First-principles data

PW91 gives trigonal CsLi3S2 (space group P-3m1) (under biaxial strain of +2% in the (0001) plane) a theoretical lowest direct bandgap of 2.838 eV.

r2SCAN meta-GGA gives wurtzite MgO (space group P63mc) (+0.75% biaxial strain in the (0001) plane) a theoretical lowest direct bandgap of 3.919 eV. In experiments on unstrained MgO (magnesia, Fm-3m), the band gap is 7.8 eV.

GW (G0W0@PBEsol) gives orthorhombic OsSe2 (space group Pnnm) a theoretical lowest direct bandgap of 0.578 eV.

PBE+rVV10L+U gives monoclinic ZrSi3O8 (space group C2) a theoretical lowest direct bandgap of 5.118 eV.

DFT (PBEsol) gives InGa5N6 (space group Cm) a theoretical lowest direct bandgap of 1.238 eV.

HSE06@PBE gives trigonal MgZn3O4 (space group P3m1) (under biaxial strain of -3.6% in the (0001) plane) a theoretical lowest direct bandgap of 2.830 eV. In the lab, Mg0.25Zn0.75O (alloy, wurtzite, P63mc) shows a band gap of 3.8 eV (film, 300 K, optical absorption).

r2SCAN meta-GGA gives monoclinic Sc4Al3N7 (space group C2/m) a theoretical lowest direct bandgap of 1.651 eV.

revPBE gives trigonal TiSnS4 (space group P-3m1) a theoretical lowest direct bandgap of 0.543 eV.

DFT (PBE) predicts that rhombohedral Li2TaNbO6 (space group R-3) (uniaxial [11-20] strain of +2%) has a theoretical lowest direct bandgap of 2.896 eV.

HSE03 predicts that tetragonal perovskite BaTiO3 (under biaxial strain of -2.4% in the (001) plane) has a theoretical lowest direct bandgap of 3.850 eV. When unstrained BaTiO3 (P4mm) is measured, the smallest direct gap is 3.05 eV (298 K, optical absorption).

r2SCAN meta-GGA gives tetragonal CaSnO2S (space group P4/mmm) (at the lattice parameters of CaTiO2S) a theoretical lowest direct bandgap of 1.844 eV.

HSE06@PBE gives andalusite (Al2SiO5) a theoretical lowest direct bandgap of 6.668 eV. In the lab, it shows a band gap of 9.2 eV (andalusite, 300 K, normal-incidence specular reflectance).

HSE06@PBE gives monoclinic HfSe2 (space group P21/c) a theoretical lowest direct bandgap of 1.788 eV. Experimentally, HfSe2 (1T, P-3m1) has a smallest direct gap of 2.02 eV (reflectivity).

DFT (PBE) gives CuGaAsBr (space group I212121) (-2.25% uniaxial strain along [100]) (remark: doubtful: the gap is so narrow that the bands may be crossed or inverted) a theoretical lowest direct bandgap of 0.154 eV.

HSE06@PBE gives monoclinic In2GaSe2S (space group Cm) a theoretical lowest direct bandgap of 1.253 eV.

GW (G0W0@PBE) predicts that cubic GeSi7 (space group P-43m) (under biaxial strain of -1.5% in the (001) plane) has a theoretical lowest direct bandgap of 0.720 eV.